Simulation summary

Formula & Space group & System & Functional & Remark & Result & measured \\
\hline
germanium disulfide (GeS2) & Fdd2, no. 43 & tin dopant on a germanium site (Sn_Ge) (site 1 of 2), 1 in 12 & ωB97X & - & computed width of the largest electronic gap close to EF 8.591 eV; computed HOMO-LUMO gap 8.591 eV & undoped GeS2 (amorphous): optical gap 3.15 eV \\
c-boron nitride & - & indium dopant on a boron site (In_B), 1 in 27 & r2SCAN0 & - & computed width of the largest electronic gap close to EF 6.414 eV; computed HOMO-LUMO gap 6.414 eV & undoped BN (cubic, F-43m): band gap 6.0 eV \\
In2GaAlP4 & I-42m & Zn substituting for Al, 1 in 4 & HSE & - & computed width of the largest electronic gap close to EF 2.073 eV; computed HOMO-LUMO gap 0.000 eV & undoped Al0.25Ga0.25In0.5P (alloy, F-43m): band gap 2.25 eV (disordered alloy, at direct-indirect crossover composition) \\
VCrCsCl6 & P312, no. 149 & - & GGA-PBEsol & - & computed width of the largest electronic gap close to EF 0.589 eV; computed HOMO-LUMO gap 0.421 eV & - \\
LaCsTe2 & R3m, no. 160 & bismuth dopant on a tellurium site (Bi_Te) (site 1 of 2), 1 in 14 & HSE & - & computed width of the largest electronic gap close to EF 1.237 eV; net magnetic moment of the simulation cell (spin only) 1 μ_B; largest local magnetic moment (spin contribution) 0.339 μ_B & - \\
CdCaC2O6 & R-3, no. 148 & silver dopant on a calcium site (Ag_Ca), 1 in 4 & HSE & - & computed width of the largest electronic gap close to EF 3.854 eV; computed HOMO-LUMO gap 1.121 eV; net magnetic moment of the simulation cell (spin only) 1 μ_B; largest local magnetic moment (spin contribution) 0.536 μ_B & - \\
InAlO3 & R3 & neutral In vacancy (3-fold site), 40-atom cell & HSE & - & computed width of the largest electronic gap close to EF 1.994 eV; computed HOMO-LUMO gap 1.673 eV; net magnetic moment of the simulation cell (spin only) 3 μ_B; largest local magnetic moment (spin contribution) 0.689 μ_B & - \\
Ga2In5N7 & I-4m2, no. 119 & arsenic dopant on a nitrogen site (As_N) (site 1 of 4), 7.14% As & r2SCAN0 & - & computed width of the largest electronic gap close to EF 1.022 eV; computed HOMO-LUMO gap 1.022 eV & - \\
Zn2MgS2Se & Cm, no. 8 & - & GW (G₀W₀@HSE06) & - & computed width of the largest electronic gap close to EF 3.806 eV; computed HOMO-LUMO gap 3.806 eV & - \\
delafossite copper gallium oxide & R-3m, no. 166 & rhodium dopant on a copper site (Rh_Cu), 7.69% Rh & GGA-PBEsol & doubtful & computed width of the largest electronic gap close to EF 0.419 eV & undoped CuGaO2 (R-3m): band gap 2.55 eV (powder, optical absorption) \\
Cu2CaO4 & Pmna, no. 53 & mercury dopant on a copper site (Hg_Cu), 1 in 8 & DD-r2SCANH & - & computed width of the largest electronic gap close to EF 1.791 eV; computed HOMO-LUMO gap 1.791 eV; net magnetic moment of the simulation cell (spin only) 1 μ_B; largest local magnetic moment (spin contribution) 0.232 μ_B & - \\
MgCdIn4O8 & R3m & neutral Mg interstitial, 28-atom cell & HSE & - & computed width of the largest electronic gap close to EF 1.905 eV; computed HOMO-LUMO gap 0.000 eV & - \\
AgRbCsSb & P2_1/m, no. 11 & radium dopant on a rubidium site (Ra_Rb), 1 in 8 & HSE & - & computed width of the largest electronic gap close to EF 1.519 eV; computed HOMO-LUMO gap 0.000 eV & - \\
SnPb5S5Te & P3m1, no. 156 & aluminum dopant on a tin site (Al_Sn), 1 in 4 & HSE & doubtful: the cells may differ in a second way, such as a distortion that only some of them made, so their differences needn't come from the stated change & computed width of the largest electronic gap close to EF 0.989 eV & - \\
Bi2MnS4 & I4_1/amd, no. 141 & germanium dopant on a bismuth site (Ge_Bi), 1 in 8 & optB88-vdW+U & - & computed width of the largest electronic gap close to EF 0.998 eV; computed HOMO-LUMO gap 0.000 eV & - \\
AgH4WNS4 & I-4 & As substituting for N, 1 in 4 & r2SCAN+D3(BJ) & - & computed width of the largest electronic gap close to EF 1.933 eV; computed HOMO-LUMO gap 1.933 eV & - \\
chalcopyrite silver aluminum sulfide & - & tin dopant on a sulfur site (Sn_S), 5% Sn & HSE & - & computed width of the largest electronic gap close to EF 0.877 eV; computed HOMO-LUMO gap 0.830 eV & undoped AgAlS2 (chalcopyrite, I-42d): band gap 3.13 eV \\
MgZn3O4 & Cmcm & neutral O vacancy (site 2 of 2), 32-atom cell & HSE & - & computed width of the largest electronic gap close to EF 3.131 eV; computed HOMO-LUMO gap 3.131 eV & Mg0.25Zn0.75O (alloy, wurtzite, P63mc): band gap 3.8 eV (film, 300 K, optical absorption) \\
Ta2O5 & Cmmm & Gd substituting for Ta, 1 in 12 & DD-RSH-CAM & - & computed width of the largest electronic gap close to EF 2.383 eV; computed HOMO-LUMO gap 2.109 eV; net magnetic moment of the simulation cell (spin only) 5 μ_B; largest local magnetic moment (spin contribution) 6.855 μ_B & undoped Ta2O5 (phase not stated): band gap 3.85 eV (crystalline) \\
MnCs3O3 & P1, no. 1 & neutral vacant cesium site (Va_Cs) (5-fold site), 28-atom cell & HSE & - & computed width of the largest electronic gap close to EF 2.402 eV; computed HOMO-LUMO gap 2.402 eV; net magnetic moment of the simulation cell (spin only) 1 μ_B; largest local magnetic moment (spin contribution) 3.306 μ_B & - \\
TlKCl2 & R3m, no. 160 & - & HSE & - & computed width of the largest electronic gap close to EF 4.825 eV; computed HOMO-LUMO gap 4.825 eV & - \\
Ge8SSe3Te4 & Pm, no. 6 & neutral vacant germanium site (Va_Ge) (site 5 of 8), 32-atom cell & HSE & - & computed width of the largest electronic gap close to EF 0.829 eV; computed HOMO-LUMO gap 0.000 eV & - \\
chalcopyrite zinc germanium arsenide & I-42d, no. 122 & - & r²SCAN & - & computed width of the largest electronic gap close to EF 0.583 eV; computed HOMO-LUMO gap 0.583 eV & band gap 1.15 eV (chalcopyrite, at Γ) \\
Ti2ScLiO6 & R3, no. 146 & bismuth dopant on a titanium site (Bi_Ti) (6-fold site), 1 in 8 & HSE & - & computed width of the largest electronic gap close to EF 1.853 eV; computed HOMO-LUMO gap 0.928 eV; net magnetic moment of the simulation cell (spin only) 1 μ_B; largest local magnetic moment (spin contribution) 0.167 μ_B & - \\
PtSn2Zr2S10 & P-3m1, no. 164 & neutral vacant sulfur site (Va_S) (site 2 of 5), 45-atom cell & r2SCAN+rVV10 & - & computed width of the largest electronic gap close to EF 0.261 eV; computed HOMO-LUMO gap 0.261 eV & - \\
CaSrPI & R3m, no. 160 & bromine dopant on an iodine site (Br_I), 14.3% Br & HSE & - & computed width of the largest electronic gap close to EF 2.412 eV; computed HOMO-LUMO gap 2.412 eV & - \\
Bi17CdAg6S30 & Cm, no. 8 & - & HSE & - & computed width of the largest electronic gap close to EF 1.160 eV; computed HOMO-LUMO gap 0.000 eV & - \\
zincblende beryllium selenide & F-43m, no. 216 & bismuth dopant on a beryllium site (Bi_Be), 1 in 27 & LDA & - & computed width of the largest electronic gap close to EF 1.304 eV; computed HOMO-LUMO gap 0.000 eV & undoped BeSe (adamantine, F-43m): band gap 4.3 eV (300 K) \\
Ag2GeS3 & Cmc2_1, no. 36 & bromine dopant on a sulfur site (Br_S) (next to 1 Ge), 1 in 24 & HSE & doubtful: a missing or small moment may come from starting with too little spin, or none & computed width of the largest electronic gap close to EF 1.042 eV; computed HOMO-LUMO gap 0.000 eV & undoped Ag2GeS3 (Cmc21): band gap 1.98 eV (optical absorption edge) \\
HfY2O5 & C2/c, no. 15 & neutral vacant oxygen site (Va_O) (site 3 of 3), 32-atom cell & LC-ωPBE & doubtful & computed width of the largest electronic gap close to EF 7.076 eV & - \\
Zn3Cd2S3Se2 & Cm, no. 8 & neutral vacant sulfur site (Va_S) (next to 4 Zn), 30-atom cell & GAM & - & computed width of the largest electronic gap close to EF 1.343 eV; computed HOMO-LUMO gap 1.343 eV & - \\
orthorhombic-II hafnium oxide & - & - & TASK & - & computed width of the largest electronic gap close to EF 4.636 eV; computed HOMO-LUMO gap 4.636 eV & HfO2 (amorphous): band gap 5.7 eV (electron energy loss spectroscopy) \\